L12 Au3Ni (Pm-3m), at 8 GPa
functional: PET-OMat-S (machine-learned potential)
average volume per atom: 15 Å³/atom

ZrTa₂TiSi₄ (Pmm2), -1.5% [010] uniaxial strain
functional: MACE-MPA-0 (machine-learned potential)
average volume per atom: 16 Å³/atom

NbWO₄ (Cmmm), at 2 GPa
functional: RPBE
average volume per atom: 12 Å³/atom

ZnSiSb₂ (P3m1), +2.4% [0001] uniaxial strain
functional: DFT-LDA
average volume per atom: 27 Å³/atom

Al₃SbAs₂ (P3m1)
functional: DFT-LDA
average volume per atom: 24 Å³/atom

GeSi2O6 (C2)
functional: PET-OMAD-S (machine-learned potential)
average volume per atom: 13 Å³/atom

In3B5N8 (Pmm2), at 1 GPa
functional: rev-vdW-DF2
average volume per atom: 11 Å³/atom

Ca₃NiRhO₆ (R-3c)
functional: PBE+U
average volume per atom: 12 Å³/atom

TiSi (Cmmm)
functional: DFT-LDA
average volume per atom: 14 Å³/atom

Pb₂CdSn₃Te₆ (P4/mmm), -1% [110] uniaxial strain
functional: MACE-MPA-0 (machine-learned potential)
average volume per atom: 33 Å³/atom

MgZnGe₂O₆ (R3)
functional: MACE-MPA-0 (machine-learned potential)
average volume per atom: 10 Å³/atom

trigonal Te, +0.5% [1-100] uniaxial strain
functional: optB86b-vdW
average volume per atom: 33 Å³/atom
measured: unstrained Te (P3221): volume 33.77 Å³/atom (diffraction)

In2TeS (Fmmm), -0.8% biaxial strain in the (001) plane
functional: PET-MAD-S 1.6 (machine-learned potential)
average volume per atom: 30 Å³/atom

M'-YTaO4 (P2/c), +1% uniaxial strain along [010]
functional: PET-OMat-S (machine-learned potential)
average volume per atom: 13 Å³/atom
measured: unstrained YTaO4 (P2/c): volume 12.25 Å³/atom (diffraction)

InGa2Al3P6 (Cm)
functional: GFN1-xTB (tight binding)
average volume per atom: 22 Å³/atom

Bi₄AsO₄Br (C2/m), at 2 GPa
functional: DFT (PBEsol)
average volume per atom: 19 Å³/atom

MgO (P4₂/mnm)
functional: PET-OMat-S (machine-learned potential)
average volume per atom: 13 Å³/atom
measured: MgO (Fm-3m): volume 9.28 Å³/atom (77 K, diffraction)

PdPtNi₂ (P2/m)
functional: DFT (PBE)
average volume per atom: 13 Å³/atom

PtPdSi₂ (Pmc2₁), under biaxial strain of +1% in the (001) plane
functional: DFT (PBEsol)
average volume per atom: 15 Å³/atom

NaTaO3 (Amm2)
functional: DFT-LDA
average volume per atom: 12 Å³/atom
measured: NaTaO3 (Pnma): volume 12.54 Å³/atom (diffraction)

LaAlH₆ (R-3m), under biaxial strain of +1% in the (0001) plane
functional: DFT (PBE)
average volume per atom: 10 Å³/atom

Cu₂O (Pn-3m)
functional: DFT-LDA
average volume per atom: 12 Å³/atom
measured: volume 12.96 Å³/atom (diffraction)

Zn₃Sb₂O₈ (P2₁/c)
functional: revPBE+D3(BJ)
average volume per atom: 13 Å³/atom

Mo₃ReS₈ (P-6m2)
functional: PBE+D3(BJ)
average volume per atom: 17 Å³/atom

SnSSe (Cm), +0.8% biaxial strain in the (001) plane
functional: PET-OMat-S+D3(BJ) (machine-learned potential)
average volume per atom: 24 Å³/atom

LuAuSn (P6₃mc)
functional: WC
average volume per atom: 22 Å³/atom
measured: LuAuSn (F-43m): volume 23.58 Å³/atom (diffraction)

TaWC₂ (P4/mmm)
functional: DFT (PBE)
average volume per atom: 11 Å³/atom

CuCo₂AlO₄ (C2/m), under biaxial strain of +0.75% in the (001) plane
functional: DFT (PBEsol)
average volume per atom: 10 Å³/atom

HgZn₂Sn (F-43m), at 2 GPa
functional: DFT (PBE)
average volume per atom: 20 Å³/atom

KLiTaNbO6 (R3)
functional: DFT (PBEsol)
average volume per atom: 12 Å³/atom

CuCrS2 (R3m)
functional: PET-OMat-S (machine-learned potential)
average volume per atom: 16 Å³/atom
measured: volume 16.35 Å³/atom (diffraction)

AgFeNiAl (F-43m)
functional: DFT (PBE)
average volume per atom: 14 Å³/atom